Calculated properties

| Compound | Space group | Theory | Volume [Å³ per atom] | experiment |
|---|---|---|---|---|
| ZrSiO4 | F-43m | PBE+U | 24 | ZrSiO4 (I41/amd): volume = 10.95 Å³/atom (diffraction) |